Calculated properties

formula	space group	case	theory	remark	theoretical bandgap energy [eV]	experiment
cubic BN	-	-	GW (G₀W₀@PBE)	-	5.96	band gap 6.0 eV (cubic)
WAlN2	P3m1	(11-20) surface, 5.9 Å film	PBEsol	-	0.33	-
ZnMg$_4$O$_5$	Immm	-	HSE06@PBE	-	5.22	-
fergusonite TaYO$_4$	C2/c	-	r2SCAN	-	4.65	band gap 5.0 eV (transmittance)
TiHfN$_2$(10-10) surface	P-3m1	10.5 Å film	r2SCAN	-	0.00	-
TaBaS$_3$	-	(10-10)-oriented slab, about 12 Å thick, with Te for the outermost S	r2SCAN	-	0.00	-
rhombohedral In$_2$O$_3$	-	-	HSE06@PBE	-	2.40	band gap 3.0 eV (corundum type, approximate)
monoclinic AlNbO4	C2/m	-	revPBE	-	3.51	-
PdMnGe(10-10) surface	P-62m	16.0 Å film	r2SCAN	-	0.00	-
Cd3SSeTe	P3m1	-	PBE	doubtful: so small a gap may close between the k-points	0.08	-
Zn$_4$S$_3$Se	Amm2	-	PBEsol	-	1.68	-
Ge$_2$SSe	Pmc2$_1$	isolated sheet, 3 layers	HSE06	-	1.63	bulk Ge2SSe (alloy, Pnma): band gap 1.38 eV (polarised absorption and photoreflectance)